According to MS2, hcp Cd (P6_3/mmc) (at 1 GPa) has a volume of 21 Å³ per atom. Experiment gives Cd (P63/mmc) at ambient pressure a volume of 21.59 Å³/atom (diffraction). According to LDA, cadmoselite (CdSe) (at 2 GPa) has a volume of 27 Å³ per atom. When CdSe (P63mc) at ambient pressure is measured, the volume is 28.05 Å³/atom (diffraction). According to PBE, face-centered cubic Ir has a volume of 14 Å³ per atom. In experiments on it, the volume is 14.15 Å³/atom (diffraction). At the LDA level, Li4ClF3 (Pm-3m) shows a volume of 10 Å³ per atom. At the PET-OMAD-S (machine-learned potential) level, TaTiAl6 (Cmmm) shows a volume of 16 Å³ per atom. At the SevenNet-0 (machine-learned potential) level, TaRuAl2 (I-4m2) shows a volume of 15 Å³ per atom. At the PBE level, A15 V3Ge (Pm-3n) shows a volume of 14 Å³ per atom. Experiment gives V3Ge (Pm-3n) a volume of 13.48 Å³/atom (diffraction). According to PBE+D3(BJ), AlBP2 (P-4m2) (at 10 GPa) has a volume of 14 Å³ per atom.